Calculated properties

Crystal  Symmetry  System  Method  Remark  Result  experiment
ordered Ga0.25Al0.75N  P3m1  uniaxial [0001] strain of +0.8%  DFT-PBEsol  -  calculated direct band gap 3.129 eV  Ga0.25Al0.75N (alloy, wurtzite, P63mc): band gap = 5.25 eV (film, 300 K, deep-UV photoluminescence)
GeSc4Te7  P-3m1  -  optB88-vdW  -  min. optical phonon freq. at Γ (imag. as negative) 25.68 cm-1  -
PbZnO2  P4mm  uniaxial [110] strain of +1.2%  rVV10  -  calculated direct band gap 1.764 eV  -
LuAl3O6  R3  -  MACE-MPA-0+D3(BJ) (machine-learned potential)  -  K0 199 GPa  -
TiNb  Cmmm  -  DFT-PBE  -  volume 17.6 A^3/atom  -
Al3PAsSb  P3m1  -  DFT (r2SCAN)  without LO-TO splitting  ω_max(Γ) 432 cm-1  -
Ga2PSb  P3m1  -  HSEsol  -  calculated energy gap 0.00 eV  -
rutile titania  P42/mnm  uniaxial [001] strain of +3%  DFT (LDA)  -  ΔE vs. the undeformed cell 10.78 meV atom⁻¹; σ (uniaxial, tension positive) 11.26 GPa  -
bismuth oxide iodide (BiOI)  -  two-dimensional (2D) nanosheet, uniaxial strain εxx = +1%, x ∥ shortest lattice vector  PBE0@PBE  -  electron affinity χ 4.07 eV  -
Rh6PbGe  P-6m2  +1.2% biaxial strain in the (0001) plane  DFT-PBE  -  out-of-plane strain ε⊥ for the (0001) orientation -0.953 %  -
Ge2ZrTiO6  P4mm  -  DFT (LDA)  -  volume 12.5 A^3/atom  -
Zn3PbSn2P6  P-4m2  -1.2% isotropic strain within the (100) plane  SevenNet-l3i5 (machine-learned potential)  -  volume 23.5 A^3/atom  -
SnSi2C3  I-4m2  -2.4% biaxial strain in the (001) plane  SCAN  doubtful  reciprocal of the direction-averaged inverse hole effective mass 0.436 m0  -
vanadium dioxide (VO2)  P42/mnm  in the SnO2 lattice  DFT (r2SCAN)  -  density of states within about 0.2 eV of the Fermi energy 0.610 states/eV per atom; spin polarisation near the Fermi level 100 %; maximum local spin moment 1.314 Bohr magnetons  -
YSc5N6  P2/m  -  LDA (VWN)  -  calculated energy gap 0.00 eV  -
GdAgZrO4  Pbcm  -  PBE+U  -  formation energy -3.09 eV/atom  -
ordered WSe0.25S1.75  R3m  -1% isotropic strain within the (0001) plane  PBE+D3(BJ)  -  min. optical phonon freq. at Γ (imag. as negative) 129.0 cm-1; direction-averaged optical dielectric constant 11.86  -
RuCuAl4  I422  -  PET-OMat-S (machine-learned potential)  -  Hill-averaged shear modulus GH 30.26 GPa; isotropic Young's modulus in the Voigt–Reuss–Hill (VRH) scheme 80.08 GPa; elastic tensor component C11 113.0 GPa; elastic tensor component C12 105.3 GPa; elastic tensor component C13 24.65 GPa; elastic tensor component C33 149.2 GPa  -
Ag2CuSn  P21/m  uniaxial [001] strain of -0.5%  DFT-PBEsol  -  a 4.892 Å; lattice parameter b 4.585 Å; c 5.981 Å; ρ_calc 9.853 g/cm^3; mean nearest-neighbour distance 2.743 Å; minimum first-shell distance around Cu 2.703 Å  -
NaSrIn3P4  P-43m  -  DFT-PBE  -  a 6.345 Å; ρ_calc 3.763 g/cm^3; mean nearest-neighbour distance 2.682 Å  -
PbZrBr6  P312  -  DFT (LDA)  -  formation energy -1.53 eV/atom  -
ordered Zr0.25Ti0.75Si  Pm  -  PET-OMat-S (machine-learned potential)  -  min. optical phonon freq. at Γ (imag. as negative) 159.4 cm-1  -
LaNbO4  P-4m2  -  PET-OMat-S+D3(BJ) (machine-learned potential)  -  volume 12.6 A^3/atom  LaNbO4 (C2/c): volume = 13.85 Å³/atom (diffraction)
Ba2BiNbO6  P4/mmm  P = 5 GPa  r2SCAN+D3(BJ)-ATM  -  volume 15.1 A^3/atom  -